First-principles data

In the lab, Ta2O5 (Pmmm) shows a volume of 12.73 Å³/atom (diffraction). MACE-MPA-0 (machine-learned potential) gives Ta₂O₅ (Pmmn) (remark: doubtful) an atomic volume of 14.2 Å³/atom.
PBEsol gives Ti₃Sn (Pm3̄m) an atomic volume of 17.4 Å³/atom.
r2SCAN predicts that CdNiO₂ (P3m1) has an atomic volume of 13.6 Å³/atom.
PBE predicts that In4GaAl3N8 (Cm) (+1% biaxial strain in the (001) plane) has an atomic volume of 13.5 Å³/atom.
rVV10 gives ordered Ge₀.₅Si₀.₅CrS₃ (R3) (remark: not the ground state) an atomic volume of 19.6 Å³/atom.
PBEsol gives L11 PtCu an atomic volume of 13.5 Å³/atom.
r2SCAN predicts that Sn₃Si₂GeO₁₂ (P2) has an atomic volume of 14.0 Å³/atom.
When Co (Fm-3m) is measured, the volume is 11.17 Å³/atom (diffraction). PBEsol predicts that Co (Fm-3m) has an atomic volume of 10.4 Å³/atom.